DFT results

WC run on ordered TiSn0.5Ge0.5O4 in Cmm2 finished: volume = 10.8 Å³ per atom
DFT-PBE run on NiAs-type BiPt in P63/mmc finished: volume = 23.6 Å³ per atom [measured: volume = 22.13 Å³/atom (diffraction)]
DFT-PBEsol run on NiAs-type CrSb finished: volume = 19.3 Å³ per atom [measured: volume = 19.88 Å³/atom (diffraction)]
MEAM (force field) run on Cu in Fm-3m, under an applied pressure of 16 GPa finished: volume = 10.8 Å³ per atom [measured: Cu (Fm-3m) at ambient pressure: volume = 11.60 Å³/atom (diffraction)]
DFT-PBEsol run on ordered CdS0.4Se0.2Te0.4 in R3m, +1% biaxial strain parallel to (0001) finished: volume = 29.4 Å³ per atom
DFT-PBEsol run on willemite-II Si3N4 in I-43d finished: volume = 9.6 Å³ per atom [measured: Si3N4 (P63/m): volume = 10.39 Å³/atom (200 K, diffraction)]
DFT-PBE run on BaSrCdAs2 in P3m1 finished: volume = 32.2 Å³ per atom
DFT-r2SCAN run on NaLaHf2O6 in Imm2 finished: volume = 13.1 Å³ per atom
MACE-MPA-0 (machine-learned potential) run on PtCu3 in C2/m, -1.5% biaxial strain parallel to (100) finished: volume = 12.8 Å³ per atom
DFT-PBEsol run on cubic MoC in Fm-3m finished: volume = 10.2 Å³ per atom
PBE+D3(BJ) run on Zr2S3Se in P3m1 finished: volume = 22.8 Å³ per atom
rev-vdW-DF2 run on TaMoSe3Te in P3m1 finished: volume = 22.4 Å³ per atom